DFT (r2SCAN) gives GaScN2 in R3m (on the lattice of GaAlN2) a mean electron effective mass of 0.28 m_e.
DFT (r2SCAN) gives ZrTi2TaN4 in P4mm an elastic constant C33 of 563.3 GPa, an elastic constant C44 of 133.1 GPa, a Poisson's ratio (Hill average) of 0.257, a longitudinal speed of sound in a polycrystal of 7.807 km/s, a transverse speed of sound in a polycrystal of 4.468 km/s and an elastic Debye temperature of 675.0 K.
DFT (PBEsol) predicts that rock-salt magnesium sulfide in Fm-3m (+1.5% uniaxial strain along [110]) has a longitudinal speed of sound in a polycrystal of 7.422 km/s, a transverse speed of sound in a polycrystal of 4.481 km/s and an elastic Debye temperature of 567.8 K.
DFT (PBEsol) predicts that TiNbRu2 in P4/mmm has a formation energy of -0.5 eV/atom.
DFT (r2SCAN) predicts that hexagonal close-packed magnesium (+1.5% biaxial strain in the (0001) plane) has a volume of 23 Å³/atom. In the lab, unstrained Mg (P63/mmc) shows a volume of 23.24 Å³/atom (diffraction).
DFT (PBEsol) predicts that rock-salt calcium telluride in Fm-3m (-1% biaxial strain in the (111) plane) has a lattice constant a of 6.268 Å, a density of 4.524 g/cm³, a mean distance to the nearest neighbour of 3.134 Å, a shortest distance from Te to its first shell of neighbours of 3.134 Å, a longest distance from Te to its first shell of neighbours of 3.134 Å and a strain normal to the (111) plane of 0.858 %. As measured, unstrained CaTe (B1, Fm-3m) has a density of 4.33 g/cm³. As measured, unstrained CaTe (cubic, Fm-3m) has a = 6.358 Å.
DFT (PBEsol) predicts that Mo2IrCu in P4mm has a formation energy of 0.2 eV/atom.
DFT (PBEsol) gives antifluorite sodium selenide (at 3 GPa) a volume of 23 Å³/atom. As measured, Na2Se (Fm-3m) at ambient pressure has a volume of 26.31 Å³/atom (diffraction).
DFT (r2SCAN) gives HfNbC2 in R-3m a formation energy of -0.9 eV/atom.
GW (G0W0 from PBEsol) predicts that w-boron nitride (at 10 GPa) has a theoretical band gap of 6.7 eV. Measurements on BN (phase not stated) at ambient pressure find a band gap of 6.4 eV (300 K, indirect).
LAK predicts that KTcSe4 in I41/a has a theoretical smallest direct gap of 0.307 eV.
PET-OMAD-S (machine-learned potential) gives ZrHfC2 in P-6m2 a formation energy of -0.6 eV/atom.